Benchmark for CsHgAsSe3 (P21/c)

Volume
- expt.: 31.83 Å³/atom (296 K, diffraction)
- calculated, r2SCAN+rVV10: 31.91 Å³/atom